Simulation summary

Experiment gives unstrained MgGeO3 (Pbca) an optical gap of 5.68 eV (polycrystal, 295 K, diffuse reflectance). We ran DD-r2SCANH on ilmenite-type MgGeO3 (R-3) (+1% uniaxial strain along [0001], other dimensions held) and found that its theoretical band gap is 7.46 eV.
When La8As4Sb3P (I4/mmm) (+1.5% uniaxial strain along [001]) is calculated with PBE0, the theoretical band gap is 0.48 eV.
Measurements on unstrained Mg2PN3 (Cmc21) find a band gap of 5.0 eV (powder, diffuse reflectance). We ran SCAN on wurtzite-derived Mg2PN3 (under biaxial strain of -2.4% in the (100) plane) and found that its theoretical band gap is 4.51 eV.
When Ca2MnBr6 (calcium manganese bromide) (#148) is calculated with DD-RSH-CAM, the theoretical band gap is 6.63 eV.
When the Ta-Ni-Pd-Au compound Ta2Ni3PdAu2 (#72) (Ibam site ordering, fraction of unlike pairs = 50%) is calculated with LDA, the theoretical band gap is 0.00 eV.
We ran LDA on C16H22O8 (#2) (P = 3 GPa) and found that its theoretical band gap is 2.46 eV.
When the Ta-W-Cu compound TaW3Cu2 (#65) (-1.5% [010] uniaxial strain) is calculated with HISS, the theoretical band gap is 0.00 eV.
We ran HSE06 on pseudobrookite-type dialuminium titanium pentaoxide (under biaxial strain of -1.2% in the (001) plane) and found that its theoretical band gap is 4.77 eV.